With LDA, we obtain for cubic Cu$_2$IrGa in Fm$\bar{3}$m (at 20 GPa) a volume per atom of 12 A^3/atom.

With MACE-MPA-0 (machine-learned potential), we obtain for Sr₂HfRuO₆ in I4/m, No. 87 (-1% biaxial strain in the (100) plane) a volume per atom of 13 A^3/atom.

Calculations on rhombohedral MgZrO$_3$ in R3c with MACE-MPA-0 (machine-learned potential) yield a volume per atom of 12 A^3/atom.

With PBEsol, we obtain for orthorhombic In$_4$NP$_2$As in Amm2 (at 8 GPa) a volume per atom of 21 A^3/atom.

Calculations on Ta3Ni8Al in R3m with r2SCAN yield a volume per atom of 12 A^3/atom.

With MACE-MPA-0+D3(BJ) (machine-learned potential), we obtain for beta-InSe in P6$_3$/mmc (at 1.5 GPa) a volume per atom of 29 A^3/atom.

Calculations on AlB3N4 in Imm2 (at 1.5 GPa) with PET-OMAD-S+D3(BJ) (machine-learned potential) yield a volume per atom of 9 A^3/atom.

With MACE-MPA-0 (machine-learned potential), we obtain for orthorhombic NbVN$_2$ in Pmm2 a volume per atom of 10 A^3/atom.

With PBE+D3(BJ), we obtain for monoclinic SnPtS$_2$Se$_2$ in Pm (+3% biaxial strain in the (001) plane) a volume per atom of 21 A^3/atom.

Calculations on cubic Sn$_3$AlN in Pm$\bar{3}$m with LAK yield a volume per atom of 22 A^3/atom.

With rev-vdW-DF2, we obtain for hexagonal ordered Ge$_{0.5}$Si$_{0.5}$C in P$\bar{6}$m2 (at 2 GPa) a volume per atom of 14 A^3/atom.

Calculations on cubic AuO$_2$ in Fd$\bar{3}$m with MACE-MPA-0 (machine-learned potential) yield a volume per atom of 16 A^3/atom.

Calculations on tetragonal Mn$_3$Ni$_9$Ga$_4$ in P4/mmm with PBE yield a volume per atom of 12 A^3/atom.

Calculations on tetragonal BiCo$_6$InN$_2$ in P4/mmm with PBEsol yield a volume per atom of 11 A^3/atom.

With PET-OMAD-S (machine-learned potential), we obtain for monoclinic MgBeTe$_4$ in P2$_1$/c a volume per atom of 25 A^3/atom.

With LDA, we obtain for face-centered cubic Ni (spins alternating (001) planes) a volume per atom of 10 A^3/atom. Experimentally, Ni (Fm-3m) has a volume of 10.94 Å³/atom (293 K, diffraction).

Calculations on trigonal ordered In$_{0.5}$Ga$_{0.5}$S$_{0.25}$Se$_{0.75}$ in P3m1 (+2.4% biaxial strain in the (0001) plane) with LDA yield a volume per atom of 26 A^3/atom.

Calculations on cubic TaRu$_3$ in Pm$\bar{3}$m with MS2 yield a volume per atom of 14 A^3/atom.

Calculations on hexagonal ReO$_3$ in P6$_3$22 (+3% biaxial strain in the (0001) plane) with MACE-MPA-0 (machine-learned potential) yield a volume per atom of 13 A^3/atom. When unstrained ReO3 (Pm-3m) is measured, the volume is 13.02 Å³/atom (diffraction).

Calculations on MgZn3S4 in P3m1 with PBEsol yield a volume per atom of 20 A^3/atom.

With rSCAN, we obtain for chalcopyrite CuGaS$_2$ a volume per atom of 19 A^3/atom. In the lab, it shows a volume of 18.72 Å³/atom (diffraction).

Calculations on rhombohedral ordered Hf$_{0.5}$Zr$_{0.5}$O$_2$ in R$\bar{3}$m with r2SCAN yield a volume per atom of 11 A^3/atom.

Calculations on Cs2Cd3N2Se in P6/mmm with PBE yield a volume per atom of 38 A^3/atom.

With PET-OMat-S (machine-learned potential), we obtain for tetragonal NaH$_2$N in I$\bar{4}$ (at 2 GPa) a volume per atom of 11 A^3/atom. As measured, NaH2N (Fddd) at ambient pressure has a volume of 11.79 Å³/atom (diffraction).